rocksalt cesium bromide by GGA-PBEsol (remark: without LO-TO splitting) => highest zone-center phonon frequency 72 cm⁻¹ [measured: CsBr (Pm-3m): highest zone-centre phonon = 76.39 cm⁻¹ (measured phonon dispersion)]
AlRuLa2O6 [No. 123], 4.5 GPa by GGA-PBEsol => density of states within about 0.2 eV of the Fermi level 0.347 states/eV per atom, spin polarisation near the Fermi level -2.51 %, largest spin moment on one atom 0.080 μB
Cu3Mg2O5 [No. 160] by GGA-PBEsol => formation energy -1.34 eV per atom
NbInSn2O6 [No. 38] by SevenNet-0 (machine-learned potential) => lowest optical phonon at the zone centre (negative if imaginary) 63.18 cm⁻¹
W3TaS4Se4 [No. 156], -1% uniaxial strain parallel to [1-100] by PBE+D3(BJ) => density of states within about 0.4 eV of the Fermi level 0.196 states/eV per atom, energy relative to the unstrained cell 1.224 meV/atom, uniaxial stress, positive in tension -2.072 GPa
K2NaCl3 [P-3m1], P-3m1 order with 33% unlike pairs by r²SCAN => calculated band gap 5.63 eV
Ti2PbSrO6 [No. 123], 12 GPa by r²SCAN => change in volume -5.413 %
tetragonal lead titanate [No. 99], -2.4% (110) biaxial strain by PET-MAD-S 1.6 (machine-learned potential) (remark: doubtful: it relaxed to a cell whose proportions differ from the given one's by over 8%) => volume 12.6 Å³ per atom [measured: unstrained PbTiO3 (P4mm): volume = 12.66 Å³/atom (90 K, diffraction)]